Calculated properties

We ran DFT-PBEsol on a neutral Ti vacancy in TiTa2Nb6 in C2/m (36-atom cell, from the pure elements) and found that its defect formation enthalpy ΔHf is 2.97 eV. We ran DFT-PBEsol on the (11-20) surface of Sr2PdGa3 in P-6m2 (4.3 Å film) (remark: doubtful) and found that its DOS within ~0.2 eV of EF is 0.694 states/eV per atom. We ran DFT-PBEsol on Rh3Cu3Ni2 in Amm2 (remark: doubtful) and found that its DOS within ~0.4 eV of EF is 1.472 states/eV per atom. We ran HISS on W substituting for Sn in L12 Ni3Sn (1 out of 8) and found that its DOS within ~0.4 eV of EF is 0.259 states/eV per atom. We ran TASK on a neutral missing S atom (next to 1 Sn and 2 Ta) in a sheet of TiSn2TaS8 (36-atom supercell) (remark: doubtful) and found that its electron work function is 5.34 eV. Experimentally, SiO2 (P63/mmc) has a volume of 15.23 Å³/atom (diffraction). We ran DFT-PBEsol on beta-tridymite silica and found that its average volume per atom is 17.1 Å³ per atom. When Se substituting for O (14-fold site) in La3SiN3O2 in Fmm2, orthorhombic (1 out of 8) is calculated with DFT (LDA), the calculated largest gap near EF is 1.694 eV and the calculated energy separation between the highest filled and lowest empty states is 1.694 eV. We ran HSE12 on a Zr5In3(110) slab in Fmmm, orthorhombic (slab thickness = 7.6 Å) and found that its DOS within ~0.2 eV of EF is 0.743 states/eV per atom. We ran optB88-vdW on As substituting for S (next to 2 Sn and 1 Ta) in TaSn3S4Se4 in P2/m (1 in 8) and found that its DOS within ~0.4 eV of EF is 0.194 states/eV per atom. We ran DFT-r2SCAN on As substituting for S (site 3 of 3) in SrAg2GeS3Se in P1, triclinic (1 out of 12) and found that its calculated largest gap near EF is 0.685 eV and its calculated energy separation between the highest filled and lowest empty states is 0.000 eV. We ran DFT-HSE06 on the (010) surface of Rb2AgCl7 in C2/m (10.3 Å film) and found that its calculated direct gap Eg,dir is 1.673 eV. We ran DFT-HSE06 on NaLa2TaO6 in R3, rhombohedral and found that its calculated largest gap near EF is 5.905 eV and its calculated energy separation between the highest filled and lowest empty states is 5.905 eV. We ran DFT (LDA) on PbCdHg2Se4 in I-42m, tetragonal and found that its harmonic mean of the directional hole effective masses is 0.735 m_e. When Fe substituting for Co (site 6 of 6) in Ru3IrCo3 in P3m1, trigonal (doped with 16.7% iron) is calculated with DFT-PBEsol, the DOS within ~0.4 eV of EF is 1.135 states/eV per atom, the spin polarization P close to the Fermi level is -7.40 %, the total spin moment per cell is 8.546 μB and the maximum atom-resolved spin moment is 1.754 μB. When Ge substituting for As in KLi2As in R-3m, rhombohedral (1 out of 16) is calculated with PET-OMat-S (machine-learned potential), the substitution energy is 1.97 eV. When Sn substituting for Ga (next to 8 Ga and 4 Hf) in HfZrGa6 in P4/mmm (1 in 24) is calculated with DFT-PBEsol, the DOS within ~0.4 eV of EF is 0.435 states/eV per atom. When Pd substituting for Ni (11-fold site) in YNi2Zn in Pmma, orthorhombic (doped with 25% palladium) is calculated with DFT-r2SCAN, the DOS within ~0.4 eV of EF is 0.659 states/eV per atom. We ran DFT-PBEsol on a neutral Zr-on-vanadium antisite defect in Zr2VNi3 in R-3m, rhombohedral (24-atom supercell) and found that its DOS within ~0.4 eV of EF is 1.183 states/eV per atom. When the (100) surface of SrAuZn3 in I4mm (4.3 Å film) is calculated with DFT-HSE06, the calculated band gap Eg is 0.00 eV. When Ge substituting for Mo in hexagonal molybdenum ditelluride (1 out of 8) is calculated with DFT (LDA) (remark: doubtful: it includes the strain energy of another functional's geometry), the substitution energy is 3.04 eV. When a neutral missing O atom (next to 1 U) in a sheet of uranyl metaborate (vs. pure elements, 27 atoms/cell) is calculated with DFT-r2SCAN (remark: doubtful: it includes the strain energy of another functional's geometry), the defect formation enthalpy ΔHf is 3.98 eV. We ran WC on an AgZn4(001) slab in Immm, orthorhombic (slab thickness = 13.6 Å) and found that its electron work function is 4.20 eV. When a neutral Ba vacancy in Ba2SrPd9 in C2/m (36-atom cell) is calculated with DFT-PBEsol (remark: doubtful: it relaxed to a cell whose proportions differ from the given one's by over 8%), the DOS within ~0.4 eV of EF is 0.732 states/eV per atom. We ran MACE-MPA-0 (machine-learned potential) on Mn substituting for Mo in TiMo2 in Fd-3m, cubic (1 out of 16) and found that its substitution energy is -0.38 eV. When MgYGe in I4/mmm, tetragonal is calculated with DFT-PBEsol (remark: without LO-TO splitting), the maximum zone-center phonon frequency (no LO-TO splitting) is 300 1/cm. We ran HISS on the (11-20) surface of BaNi3 in R-3m (4.1 Å film) (remark: doubtful: it includes the strain energy of another functional's geometry) and found that its specific surface energy is 0.29 J/m². When a neutral missing Pd atom in PdBiS in P213, cubic (24-atom supercell) is calculated with DFT-r2SCAN, the average outward breathing displacement of the defect's nearest neighbours is -0.036 angstrom and the largest displacement of a host atom is 0.133 angstrom. When a neutral Cu vacancy (4-fold site) in CaLa2Cu4Si4 in Immm (33-atom cell) is calculated with DFT-r2SCAN, the DOS within ~0.4 eV of EF is 0.440 states/eV per atom. When InAl4As4Sb in Cm, monoclinic is calculated with optPBE-vdW, the effective mass of electrons is 0.06 m_e. When an isolated sheet of Si2Se in Cmcm, orthorhombic (2-layer stack) is calculated with HSEsol, the E_vac − E_CBM is 4.56 eV. When a neutral In-on-Hf antisite defect in HfRu2In in P4/mmm, tetragonal (vs. pure elements, 32 atoms/cell) is calculated with PET-MAD-S 1.6 (machine-learned potential), the defect formation enthalpy ΔHf is 1.99 eV. We ran PET-OMat-S (machine-learned potential) on Nb4B2SnGe in P-6m2, hexagonal and found that its elastic constant C44 is 132.1 GPa, its ν_VRH is 0.252, its polycrystalline longitudinal sound velocity is 6.025 km s⁻¹, its polycrystalline transverse sound velocity is 3.469 km s⁻¹ and its elastic Debye temperature θD is 456.2 K.